First-principles data

W4Pt4AgAu3 [I4mm] was studied in EAM (force field) (remark: doubtful: it relaxed to a cell whose proportions differ from the given one's by over 8%), where its B_0 equals 155 GPa.
intermetallic CaSc₄Zn₅ [P4/mmm] was studied in PET-OMat-S (machine-learned potential), where its G_H equals 36.34 GPa, its Young's modulus (Voigt–Reuss–Hill average) equals 91.34 GPa, its C11 equals 89.14 GPa, its C12 equals 49.30 GPa, its C13 equals 48.30 GPa and its C33 equals 93.13 GPa.
Rb₄I₃BrF₄ [Amm2] was studied in r2SCAN-L (remark: doubtful: it includes the strain energy of another functional's geometry), where its formation enthalpy equals -1.94 eV/atom.
Within r2SCAN, orthorhombic PdSi is found to have a mean atomic volume of 14.8 Å³/atom. When PdSi (Pnma) is measured, the volume is 14.65 Å³/atom (diffraction).